1. C11b molybdenum disilicide: r2SCAN meta-GGA (remark: metallic, and in good metals electrons carry most of the heat) electronic thermal conductivity LσT at 300 K (Wiedemann–Franz) 50 W m⁻¹ K⁻¹, bulk-to-shear modulus ratio 1.12, speed of sound (longitudinal) 8.74 km/s, shear wave velocity 5.58 km/s, v$_m$ 6.13 km/s, T$_D$ 770 K, amorphous limit of the lattice thermal conductivity 2.0 W m⁻¹ K⁻¹; vs lab value: Debye temperature 759 K (single crystal, from elastic constants, from pulse-echo elastic constants at room temperature)
2. Cu3Au-type Au$_3$Li: r2SCAN meta-GGA (remark: metallic, and in good metals electrons carry most of the heat) electronic thermal conductivity LσT at 300 K (Wiedemann–Franz) 91 W m⁻¹ K⁻¹, bulk-to-shear modulus ratio 4.83, speed of sound (longitudinal) 3.09 km/s, shear wave velocity 1.24 km/s, v$_m$ 1.41 km/s, T$_D$ 165 K, amorphous limit of the lattice thermal conductivity 0.48 W m⁻¹ K⁻¹
3. monoclinic Fe$_2$Mn (C2/m): r2SCAN meta-GGA (remark: metallic, and in good metals electrons carry most of the heat) κ$_e$ at 300 K (Wiedemann–Franz, PBEsol) 8.6 W m⁻¹ K⁻¹, bulk-to-shear modulus ratio 2.18, speed of sound (longitudinal) 4.90 km/s, shear wave velocity 2.61 km/s, v$_m$ 2.92 km/s, T$_D$ 376 K, amorphous limit of the lattice thermal conductivity 1.1 W m⁻¹ K⁻¹
4. tetragonal ordered W$_{0.5}$Mo$_{0.5}$ (P4/nmm): r2SCAN meta-GGA (remark: metallic, and in good metals electrons carry most of the heat) electronic thermal conductivity LσT at 300 K (Wiedemann–Franz) 120 W m⁻¹ K⁻¹, bulk-to-shear modulus ratio 2.08, speed of sound (longitudinal) 5.76 km/s, shear wave velocity 3.12 km/s, v$_m$ 3.48 km/s, T$_D$ 413 K, amorphous limit of the lattice thermal conductivity 1.1 W m⁻¹ K⁻¹
5. tetragonal ZnCu$_6$Ni (P4/mmm): r2SCAN meta-GGA (remark: metallic, and in good metals electrons carry most of the heat) electronic thermal conductivity LσT at 300 K (Wiedemann–Franz) 180 W m⁻¹ K⁻¹, bulk-to-shear modulus ratio 2.83, speed of sound (longitudinal) 5.14 km/s, shear wave velocity 2.52 km/s, v$_m$ 2.83 km/s, T$_D$ 373 K, amorphous limit of the lattice thermal conductivity 1.1 W m⁻¹ K⁻¹
6. monoclinic VTi$_5$C$_5$ (C2/m): r2SCAN meta-GGA (remark: metallic, and in good metals electrons carry most of the heat) electronic thermal conductivity LσT at 300 K (Wiedemann–Franz) 22 W m⁻¹ K⁻¹, bulk-to-shear modulus ratio 1.45, speed of sound (longitudinal) 9.60 km/s, shear wave velocity 5.75 km/s, v$_m$ 6.36 km/s, T$_D$ 859 K, amorphous limit of the lattice thermal conductivity 2.4 W m⁻¹ K⁻¹
7. orthorhombic Mo$_5$W (Cmmm): r2SCAN meta-GGA (remark: metallic, and in good metals electrons carry most of the heat) electronic thermal conductivity LσT at 300 K (Wiedemann–Franz) 120 W m⁻¹ K⁻¹, bulk-to-shear modulus ratio 2.11, speed of sound (longitudinal) 6.26 km/s, shear wave velocity 3.37 km/s, v$_m$ 3.76 km/s, T$_D$ 448 K, amorphous limit of the lattice thermal conductivity 1.2 W m⁻¹ K⁻¹
8. tetragonal ZnAuCu$_2$ (P4/mmm): r2SCAN meta-GGA (remark: metallic, and in good metals electrons carry most of the heat) electronic thermal conductivity LσT at 300 K (Wiedemann–Franz) 150 W m⁻¹ K⁻¹, bulk-to-shear modulus ratio 3.42, speed of sound (longitudinal) 4.16 km/s, shear wave velocity 1.91 km/s, v$_m$ 2.15 km/s, T$_D$ 268 K, amorphous limit of the lattice thermal conductivity 0.78 W m⁻¹ K⁻¹
9. hexagonal ZrSc$_2$O (P6$_3$/mmc): r2SCAN meta-GGA (remark: metallic, and in good metals electrons carry most of the heat) κ$_e$ at 300 K (Wiedemann–Franz, PBEsol) 10 W m⁻¹ K⁻¹, bulk-to-shear modulus ratio 1.65, speed of sound (longitudinal) 6.38 km/s, shear wave velocity 3.69 km/s, v$_m$ 4.09 km/s, T$_D$ 470 K, amorphous limit of the lattice thermal conductivity 1.1 W m⁻¹ K⁻¹
10. TbNiGe2 (Cmcm): r2SCAN meta-GGA (remark: metallic, and in good metals electrons carry most of the heat) electronic thermal conductivity LσT at 300 K (Wiedemann–Franz) 29 W m⁻¹ K⁻¹, bulk-to-shear modulus ratio 2.36, speed of sound (longitudinal) 4.51 km/s, shear wave velocity 2.34 km/s, v$_m$ 2.62 km/s, T$_D$ 300 K, amorphous limit of the lattice thermal conductivity 0.76 W m⁻¹ K⁻¹
11. Nb (Fd-3m): r2SCAN meta-GGA (remark: metallic, and in good metals electrons carry most of the heat) electronic thermal conductivity LσT at 300 K (Wiedemann–Franz) 18 W m⁻¹ K⁻¹, bulk-to-shear modulus ratio 3.68, speed of sound (longitudinal) 5.40 km/s, shear wave velocity 2.41 km/s, v$_m$ 2.72 km/s, T$_D$ 305 K, amorphous limit of the lattice thermal conductivity 0.81 W m⁻¹ K⁻¹; vs lab value: Nb (Im-3m): longitudinal speed of sound 5068 m/s (293 K); Nb (bcc, Im-3m): transverse speed of sound 2100 m/s, Debye temperature 275 K (298 K)
12. LaIr2B2 (Fddd): r2SCAN meta-GGA (remark: metallic, and in good metals electrons carry most of the heat) electronic thermal conductivity LσT at 300 K (Wiedemann–Franz) 15 W m⁻¹ K⁻¹, bulk-to-shear modulus ratio 3.29, speed of sound (longitudinal) 4.84 km/s, shear wave velocity 2.25 km/s, v$_m$ 2.53 km/s, T$_D$ 304 K, amorphous limit of the lattice thermal conductivity 0.84 W m⁻¹ K⁻¹; vs lab value: Debye temperature 274 K (ceramic, calorimetric, specific heat)
13. hexagonal Al$_3$IrTa$_2$ (P6$_3$/mmc): r2SCAN meta-GGA (remark: metallic, and in good metals electrons carry most of the heat) electronic thermal conductivity LσT at 300 K (Wiedemann–Franz) 16 W m⁻¹ K⁻¹, bulk-to-shear modulus ratio 1.69, speed of sound (longitudinal) 5.60 km/s, shear wave velocity 3.22 km/s, v$_m$ 3.57 km/s, T$_D$ 429 K, amorphous limit of the lattice thermal conductivity 1.1 W m⁻¹ K⁻¹
14. tetragonal Ru$_2$CaAs$_2$ (I4/mmm): r2SCAN meta-GGA (remark: metallic, and in good metals electrons carry most of the heat) electronic thermal conductivity LσT at 300 K (Wiedemann–Franz) 33 W m⁻¹ K⁻¹, bulk-to-shear modulus ratio 1.78, speed of sound (longitudinal) 5.03 km/s, shear wave velocity 2.85 km/s, v$_m$ 3.17 km/s, T$_D$ 360 K, amorphous limit of the lattice thermal conductivity 0.87 W m⁻¹ K⁻¹
15. cubic Zn$_7$Rh (Fm$\bar{3}$m): r2SCAN meta-GGA (remark: metallic, and in good metals electrons carry most of the heat) electronic thermal conductivity LσT at 300 K (Wiedemann–Franz) 54 W m⁻¹ K⁻¹, bulk-to-shear modulus ratio 2.73, speed of sound (longitudinal) 4.65 km/s, shear wave velocity 2.31 km/s, v$_m$ 2.59 km/s, T$_D$ 322 K, amorphous limit of the lattice thermal conductivity 0.90 W m⁻¹ K⁻¹
16. D03 W$_3$Ta: r2SCAN meta-GGA (remark: metallic, and in good metals electrons carry most of the heat) electronic thermal conductivity LσT at 300 K (Wiedemann–Franz) 160 W m⁻¹ K⁻¹, bulk-to-shear modulus ratio 2.34, speed of sound (longitudinal) 4.96 km/s, shear wave velocity 2.59 km/s, v$_m$ 2.90 km/s, T$_D$ 340 K, amorphous limit of the lattice thermal conductivity 0.88 W m⁻¹ K⁻¹